* La3AlTe6 (lanthanum aluminum telluride) (Cmc21): DFT-r2SCAN shear modulus 17 GPa, Young's modulus 45 GPa
* intermetallic Sr2Pt3 (Cmce): DFT-r2SCAN shear modulus 35 GPa, Young's modulus 92 GPa
* Nd3ZnN (neodymium zinc nitride) (Pnma): DFT-r2SCAN shear modulus 39 GPa, Young's modulus 99 GPa
* Sr3Ca4Co4Ge(PO4)8 (P1): r2SCAN+U shear modulus 36 GPa, Young's modulus 93 GPa
* AlNbO4 (P-421m): DFT-r2SCAN shear modulus 119 GPa, Young's modulus 303 GPa
* Ba5Ga4Se10 (barium gallium selenide) (Fmm2): DFT-r2SCAN shear modulus 20 GPa, Young's modulus 51 GPa
* ZrTa3C4 (Cmmm): DFT-r2SCAN shear modulus 222 GPa, Young's modulus 538 GPa
* ScGa(PO4)2 (Pmc21): r2SCAN+U shear modulus 46 GPa, Young's modulus 107 GPa
* Dy4HgSe2 (Cmcm): r2SCAN+rVV10 shear modulus 32 GPa, Young's modulus 85 GPa
* B2 LaIn: r2SCAN+rVV10 shear modulus 23 GPa, Young's modulus 60 GPa
* YPtP (yttrium platinum phosphide) (P-6m2): DFT-r2SCAN shear modulus 54 GPa, Young's modulus 142 GPa
* LiSc2O3 (lithium scandium oxide) (Cmmm): DFT-r2SCAN shear modulus 119 GPa, Young's modulus 292 GPa
* intermetallic Pt2Sn3 (P63/mmc): DFT-r2SCAN shear modulus 35 GPa, Young's modulus 97 GPa
* CuSiAsTe (R3m): r2SCAN+rVV10 shear modulus 19 GPa, Young's modulus 53 GPa
* strontianite (strontium carbonate): r2SCAN+rVV10 shear modulus 34 GPa, Young's modulus 89 GPa [measured: shear modulus = 32 GPa (strontianite (aragonite type), single crystal, 298 K, aggregate from single-crystal stiffnesses, Brillouin spectroscopy)]
* Ba3Ta2O8 (barium tantalum oxide) (R-3m): DFT-r2SCAN shear modulus 28 GPa, Young's modulus 74 GPa
* KAlSe2 (I4/mcm): DFT-r2SCAN shear modulus 18 GPa, Young's modulus 45 GPa
* intermetallic SrCa2Pt (Cmcm): r2SCAN+rVV10 shear modulus 15 GPa, Young's modulus 38 GPa
* cubic BaMoO3: DFT-r2SCAN shear modulus 96 GPa, Young's modulus 245 GPa [measured: shear modulus = 94 GPa (cubic perovskite)]
* Sr2CaF6 (strontium calcium fluoride) (P-3m1): r2SCAN+rVV10 shear modulus 37 GPa, Young's modulus 97 GPa
* Ca4Fe9O17 (calcium iron oxide) (P1): r2SCAN+U shear modulus 58 GPa, Young's modulus 153 GPa
* intermetallic Ba2Bi3 (Immm): r2SCAN+rVV10 shear modulus 18 GPa, Young's modulus 47 GPa
* Cu6SnO8 (copper tin oxide) (Fm-3m): DFT-r2SCAN shear modulus 41 GPa, Young's modulus 114 GPa
* C14 ZrFe2 (P63/mmc): DFT-r2SCAN shear modulus 82 GPa, Young's modulus 205 GPa [measured: ZrFe2 (C15 Laves, Fd-3m): shear modulus = 75.6 GPa (polycrystal, corrected for porosity, ultrasonic pulse-echo); ZrFe2 (Fd-3m): Young's modulus = 186 GPa (polycrystal, sound velocities)]
* TaBO4 (I41/amd): DFT-r2SCAN shear modulus 171 GPa, Young's modulus 432 GPa
* tetragonal strontium nickel molybdate: r2SCAN+U shear modulus 61 GPa, Young's modulus 160 GPa
* intermetallic LiPt7 (Fm-3m): DFT-r2SCAN shear modulus 85 GPa, Young's modulus 228 GPa
* intermetallic Pd13Sn9 (P3121): DFT-r2SCAN shear modulus 37 GPa, Young's modulus 102 GPa
* AgIn2SbTe2 (I-4m2): r2SCAN+rVV10 shear modulus 16 GPa, Young's modulus 43 GPa
* Ba4CoRe2O12 (barium cobalt rhenium oxide) (R-3m): DFT-r2SCAN shear modulus 51 GPa, Young's modulus 131 GPa
* intermetallic HoOs2 (P63/mmc): DFT-r2SCAN shear modulus 49 GPa, Young's modulus 138 GPa
* 8H-zinc sulphide: r2SCAN+rVV10 shear modulus 35 GPa, Young's modulus 92 GPa [measured: ZnS (F-43m): Young's modulus = 74.5 GPa (Cleartran grade); ZnS (cubic, F-43m): shear modulus = 33 GPa (polycrystal, 293 K)]